{"formula": "Cd4SnSiO8", "sg": "I-4, no. 82", "case": "-0.75% uniaxial strain along [001]", "xc": "PBEsol", "total energy per atom referenced to zero strain [meV/atom]": 0.242, "stress along the uniaxial loading direction (positive for tension) [GPa]": -0.374}
{"formula": "ZrTaGe2", "sg": "P4/mmm, no. 123", "xc": "MACE-MPA-0 (machine-learned potential)", "bulk modulus B [GPa]": 134}
{"formula": "Mg2Zn3O5", "sg": "Imm2, no. 44", "xc": "PBEsol", "remark": "without LO-TO splitting", "maximum zone-center phonon frequency (no LO-TO splitting) [cm⁻¹]": 577}
{"formula": "Pd4GeSi3", "sg": "Pm", "xc": "PBEsol", "near-Fermi-level density of states (DOS, window half-width ≈ 0.2 eV) [states/eV per atom]": 0.280}
{"formula": "hexagonal-diamond Ge", "sg": "P63/mmc", "xc": "Tersoff (force field)", "isotropic shear modulus μ (Hill approximation) [GPa]": 58.08, "VRH Young's modulus [GPa]": 138.8, "C11 [GPa]": 156.7, "C12 [GPa]": 39.42, "C13 [GPa]": 31.26, "C33 [GPa]": 164.9, "measured": "Ge (Fd-3m): shear modulus 55.3 GPa, Young's modulus 131.6 GPa (isotropic aggregate from single-crystal elastic data)"}
{"formula": "zinc monoselenide", "case": "+3.6% biaxial strain in the (001) plane, other dimensions held", "xc": "PBEsol0", "computed E_g [eV]": 2.30, "measured": "unstrained ZnSe (F-43m): band gap 2.67 eV (300 K, direct)"}
{"formula": "trisodium arsenide", "sg": "Fm-3m, no. 225", "xc": "r²SCAN", "computed E_g [eV]": 0.85}
{"formula": "BaCaHf2O6", "sg": "P4/mmm, no. 123", "xc": "HSE06", "computed E_g [eV]": 5.20}
{"formula": "Al4N2AsSb", "sg": "P-42m, no. 111", "xc": "PBEsol", "lowest zone-center optical phonon frequency (negative if imaginary) [cm⁻¹]": 108.9}
{"formula": "metallic silver", "xc": "PBE", "mean atomic volume [Å³ per atom]": 17.8, "measured": "volume 17.05 Å³/atom (293 K, diffraction)"}
{"formula": "HfZrGe2S8", "sg": "P2", "xc": "PBEsol", "remark": "doubtful: it relaxed to a cell whose proportions differ from the given one's by over 8%", "effective mass of electrons [m₀]": 0.40}
{"formula": "LaZn", "sg": "Pm-3m, no. 221", "xc": "PBEsol+SOC", "near-Fermi-level density of states (DOS, window half-width ≈ 0.2 eV) [states/eV per atom]": 1.013, "Fermi-surface average of v_F [10⁵ m/s]": 4.240}
{"formula": "Ge2SSe", "sg": "Pmn2_1, no. 31", "xc": "rev-vdW-DF2", "cell length a [angstrom]": 3.787, "unit cell dimension b [angstrom]": 10.82, "density ρ [g/cm3]": 4.769, "nearest-neighbor distance averaged over all atoms [angstrom]": 2.514}
{"formula": "Fe2AsSb", "sg": "Amm2, no. 38", "xc": "PBEsol", "mean atomic volume [Å³ per atom]": 15.0}
{"formula": "bismuth orthoniobate", "sg": "Cmmm, no. 65", "xc": "PBEsol", "remark": "without LO-TO splitting", "maximum zone-center phonon frequency (no LO-TO splitting) [cm⁻¹]": 731, "measured": "BiNbO4 (Pnna): highest zone-centre phonon 894 cm⁻¹ (powder, Raman scattering at room temperature)"}
{"formula": "Zn2ScAl3O8", "sg": "Cm, no. 8", "xc": "PBEsol", "remark": "doubtful", "harmonic mean of the directional hole effective masses [m₀]": 1.521}
{"formula": "BiVBr6", "case": "two-dimensional crystal", "xc": "PBEsol", "remark": "doubtful: the gap is so narrow that the bands may be crossed or inverted", "computed E_g [eV]": 0.09}
{"formula": "platinum digermanide", "sg": "Cmce, no. 64", "xc": "r²SCAN", "density ρ [g/cm3]": 10.78, "nearest-neighbor distance averaged over all atoms [angstrom]": 2.576, "cell length a [angstrom]": 11.62, "unit cell dimension b [angstrom]": 6.015, "cell parameter along the c axis [angstrom]": 6.000, "⟨d⟩ from the Pt site to its 9 NNs [angstrom]": 2.659}
{"formula": "In3GaAlP5", "sg": "R3m, no. 160", "xc": "LDA", "mean atomic volume [Å³ per atom]": 23.0}
{"formula": "Cr2AlNbTe6", "sg": "R3, no. 146", "xc": "PBEsol", "cell length a [angstrom]": 6.946, "cell parameter along the c axis [angstrom]": 17.02, "density ρ [g/cm3]": 6.930, "nearest-neighbor distance averaged over all atoms [angstrom]": 2.685}
{"formula": "Ta2Mo3C5", "sg": "P-6m2", "xc": "PBEsol", "mean atomic volume [Å³ per atom]": 10.6}
{"formula": "PbSrSn2O6", "sg": "Fm-3m", "xc": "PBEsol", "remark": "doubtful: it includes the strain energy of another functional's geometry", "relative total energy (I-42m phase taken as zero) [meV/atom]": 38.28}
{"formula": "GeSi3O8", "sg": "P312, no. 149", "xc": "PBE", "effective mass of electrons [m₀]": 0.69}
{"formula": "magnesium monoxide", "sg": "P4_2/mnm, no. 136", "case": "+2% uniaxial strain along [001]", "xc": "PBE0@PBE", "computed E_g [eV]": 5.74, "measured": "unstrained MgO (magnesia, Fm-3m): band gap 7.8 eV"}